| Crystal | Space group | System | Method | Mn²⁺ photoluminescence (PL) energy [eV] |
|---|---|---|---|---|
| MgP4O6Cl10 | P-1 | - | a hybrid's calculation of manganese's light (HSE06 ΔSCF on r2SCAN+U's structure, scaled to measurement) | 2.008 |
| Mg6Se5S | C2/m | - | a hybrid's calculation of manganese's light (HSE06 ΔSCF on r2SCAN+U's structure, scaled to measurement) | 1.9 |
| CaSnF6 | R-3 | ion: Mn2+ | a hybrid's calculation of manganese's light (HSE06 ΔSCF on r2SCAN+U's structure, scaled to measurement) | 2.407 |
| ordered Mg0.4Cd0.6Se | Cmc21 | ion: Mn2+ | a hybrid's calculation of manganese's light (HSE06 ΔSCF on r2SCAN+U's structure, scaled to measurement) | 2.213 |
| CdC4HO4N3·2H2O | P21/c | - | a hybrid's calculation of manganese's light (HSE06 ΔSCF on r2SCAN+U's structure, scaled to measurement) | 1.72 |
| MgZnB2O5 | P-1 | - | a hybrid's calculation of manganese's light (HSE06 ΔSCF on r2SCAN+U's structure, scaled to measurement) | 1.775 |
| AgMg2GaS4 | I-42m | - | a hybrid's calculation of manganese's light (HSE06 ΔSCF on r2SCAN+U's structure, scaled to measurement) | 2.057 |
| CaAs2O6 | P-31m | - | a hybrid's calculation of manganese's light (HSE06 ΔSCF on r2SCAN+U's structure, scaled to measurement) | 2.463 |
| cadmium telluromolybdate | P-421m | - | a hybrid's calculation of manganese's light (HSE06 ΔSCF on r2SCAN+U's structure, scaled to measurement) | 2.044 |
| Na3Mg2SbO6 | C2/m | - | a hybrid's calculation of manganese's light (HSE06 ΔSCF on r2SCAN+U's structure, scaled to measurement) | 1.587 |
| CdBe2Se3 | Cmc21 | - | a hybrid's calculation of manganese's light (HSE06 ΔSCF on r2SCAN+U's structure, scaled to measurement) | 2.172 |
| ordered MgSe0.8S0.2 | Cmc21 | ion: Mn2+ | a hybrid's calculation of manganese's light (HSE06 ΔSCF on r2SCAN+U's structure, scaled to measurement) | 2.24 |